When tetragonal SnTe3 [No. 129] is calculated with SG4 (remark: doubtful), the density of states within about 0.2 eV of the Fermi level is 0.461 states/eV per atom. When rhombohedral NbSnPtTe6 [No. 146] (-2% (0001) biaxial strain) is calculated with HSE06, the density of states within about 0.2 eV of the Fermi level is 0.419 states/eV per atom. When Fe3IrN [Pm-3m] is calculated with r2SCAN+SOC, the density of states within about 0.2 eV of the Fermi level is 0.711 states/eV per atom, the largest spin moment on one atom is 2.754 μB and the largest orbital moment on one atom, in size is 0.136 μB. When monoclinic ZrTi2WC4 [No. 12] is calculated with LDA, the density of states within about 0.2 eV of the Fermi level is 0.315 states/eV per atom. We ran LDA on Mn2Zn2N [P4/mmm] and found that its density of states within about 0.2 eV of the Fermi level is 0.660 states/eV per atom, its spin polarisation near the Fermi level is -36.34 % and its largest spin moment on one atom is 3.192 μB. When tetragonal Mn2InAl [No. 123] is calculated with PBEsol, the density of states within about 0.2 eV of the Fermi level is 0.433 states/eV per atom, the mean Fermi velocity is 4.308 10⁵ m/s, the spin polarisation near the Fermi level is -26.08 %, the shear modulus (Hill average) is 74.45 GPa, the Young's modulus (Hill average) is 187.3 GPa and the elastic constant C11 is 270.5 GPa. We ran BEEF-vdW on orthorhombic V6AlGa [No. 38] and found that its density of states within about 0.2 eV of the Fermi level is 0.763 states/eV per atom. When rhombohedral SiSb3 [No. 166] is calculated with r²SCAN, the density of states within about 0.2 eV of the Fermi level is 0.353 states/eV per atom. We ran r²SCAN on Ti6Ge2Si [P-62m] and found that its density of states within about 0.2 eV of the Fermi level is 0.522 states/eV per atom, its shear modulus (Hill average) is 83.46 GPa, its Young's modulus (Hill average) is 209.4 GPa, its elastic constant C11 is 265.8 GPa, its elastic constant C12 is 86.24 GPa and its elastic constant C13 is 100.5 GPa. We ran HSE06 on monoclinic CrTe3 [No. 11] and found that its density of states within about 0.2 eV of the Fermi level is 0.323 states/eV per atom, its spin polarisation near the Fermi level is 8.23 % and its largest spin moment on one atom is 3.137 μB. We ran LDA on γ-ZrH (+1.6% (001) biaxial strain) and found that its density of states within about 0.2 eV of the Fermi level is 0.546 states/eV per atom, its energy relative to the unstrained cell is 2.259 meV/atom and its mean in-plane stress, positive in tension is 2.084 GPa. We ran PBEsol on hexagonal Mg6MnAs2 [No. 189] (ε_[0001] = -1.5%, uniaxial) and found that its density of states within about 0.2 eV of the Fermi level is 0.606 states/eV per atom, its spin polarisation near the Fermi level is -51.85 %, its largest spin moment on one atom is 3.397 μB, its orbital moment of the most magnetic element is 0.033 μB, its energy relative to the unstrained cell is 0.773 meV/atom and its uniaxial stress, positive in tension is -0.770 GPa. When cubic VTaMoIr [No. 216] is calculated with r²SCAN, the density of states within about 0.2 eV of the Fermi level is 0.855 states/eV per atom, the mean Fermi velocity is 3.210 10⁵ m/s, the shear modulus (Hill average) is 116.2 GPa, the Young's modulus (Hill average) is 304.2 GPa, the elastic constant C11 is 440.8 GPa and the elastic constant C12 is 179.4 GPa. We ran PBEsol+SOC on trigonal Co2Pd7 [No. 162] and found that its density of states within about 0.2 eV of the Fermi level is 1.197 states/eV per atom, its largest spin moment on one atom is 2.067 μB and its largest orbital moment on one atom, in size is 0.104 μB. We ran r2SCAN-L on tetragonal Gd2MoO2 [No. 139] (ε_[001] = +2%, uniaxial) and found that its density of states within about 0.2 eV of the Fermi level is 0.501 states/eV per atom, its spin polarisation near the Fermi level is -67.25 % and its largest spin moment on one atom is 6.754 μB. We ran PBEsol on cubic MgCoIrSn [No. 216] and found that its density of states within about 0.2 eV of the Fermi level is 0.475 states/eV per atom, its mean Fermi velocity is 3.854 10⁵ m/s, its spin polarisation near the Fermi level is 40.84 %, its shear modulus (Hill average) is 48.25 GPa, its Young's modulus (Hill average) is 132.1 GPa and its elastic constant C11 is 186.6 GPa. When rhombohedral NbSn [No. 166] is calculated with r²SCAN, the density of states within about 0.2 eV of the Fermi level is 0.728 states/eV per atom, the mean Fermi velocity is 5.291 10⁵ m/s and the energy relative to the I4/mmm structure is 175.0 meV/atom. When tetragonal Ru2CoPt4Cu [No. 123] (ε_biax = -1.5% in the (001) plane, all other strains zero) is calculated with rVV10, the density of states within about 0.2 eV of the Fermi level is 1.105 states/eV per atom, the spin polarisation near the Fermi level is -12.83 %, the largest spin moment on one atom is 1.909 μB, the magnetocrystalline anisotropy (positive for an easy axis) is -0.186 meV/atom, the magnetocrystalline anisotropy per volume (positive for an easy axis) is -2.087 MJ/m³ and the orbital moment of the most magnetic element is 0.057 μB. We ran r2SCAN+D3(BJ) on monoclinic HfZr2S3Te3 [No. 8] (P = 3 GPa) and found that its density of states within about 0.2 eV of the Fermi level is 0.156 states/eV per atom. When Mn2PtPd (alloy, P4/mmm) is measured, the ordered moment is 4.09 μB (for Mn, 296 K, neutron powder diffraction). We ran PBEsol on orthorhombic Mn2PtPd [No. 47] (remark: not the ground state) and found that its density of states within about 0.2 eV of the Fermi level is 0.465 states/eV per atom, its mean Fermi velocity is 5.225 10⁵ m/s, its spin polarisation near the Fermi level is -29.18 %, its largest spin moment on one atom is 3.810 μB and its orbital moment of the most magnetic element is 0.010 μB. We ran PBEsol+SOC on tetragonal CaNiSn [No. 129] (ε_[001] = +2%, uniaxial) and found that its density of states within about 0.2 eV of the Fermi level is 0.742 states/eV per atom. We ran HSE06 on Ca2SmIr [Cmcm] and found that its density of states within about 0.2 eV of the Fermi level is 0.490 states/eV per atom, its spin polarisation near the Fermi level is 13.07 % and its largest spin moment on one atom is 5.858 μB. When CaAg2 [Imma] is calculated with mBEEF, the density of states within about 0.2 eV of the Fermi level is 0.366 states/eV per atom. We ran N12 on tetragonal Mo4N3 [No. 139] and found that its density of states within about 0.2 eV of the Fermi level is 0.909 states/eV per atom. We ran r2SCAN+D3(BJ) on trigonal HfTaSnTe6 [No. 156] (ε_[1-100] = +3%, uniaxial) and found that its density of states within about 0.2 eV of the Fermi level is 0.419 states/eV per atom, its energy relative to the unstrained cell is 5.477 meV/atom and its uniaxial stress, positive in tension is 1.968 GPa. When tetragonal NpCuAsO [No. 129] is calculated with r²SCAN, the density of states within about 0.2 eV of the Fermi level is 0.865 states/eV per atom, the spin polarisation near the Fermi level is 84.97 % and the largest spin moment on one atom is 3.371 μB. When cubic Ca2HfMoO6 [No. 225] is calculated with rMS-RPBEl (remark: doubtful: a missing or small moment may come from starting with too little spin, or none), the density of states within about 0.2 eV of the Fermi level is 0.437 states/eV per atom. When rhombohedral PtCuSn6 [No. 148] is calculated with r²SCAN, the density of states within about 0.2 eV of the Fermi level is 0.388 states/eV per atom. When monoclinic Ta3NbC5 [No. 8] is calculated with r²SCAN, the density of states within about 0.2 eV of the Fermi level is 0.350 states/eV per atom. We ran HSE06 on cubic MgTaRuCu [No. 216] and found that its density of states within about 0.2 eV of the Fermi level is 0.454 states/eV per atom and its mean Fermi velocity is 5.518 10⁵ m/s. We ran PBEsol on B2 NiTi [Pm-3m] (at 8 GPa) and found that its density of states within about 0.2 eV of the Fermi level is 1.309 states/eV per atom and its mean Fermi velocity is 3.605 10⁵ m/s. When orthorhombic Fe2CoNiB4 [No. 38] (-1% (010) biaxial strain) is calculated with r²SCAN, the density of states within about 0.2 eV of the Fermi level is 0.327 states/eV per atom, the spin polarisation near the Fermi level is 23.46 % and the largest spin moment on one atom is 1.272 μB.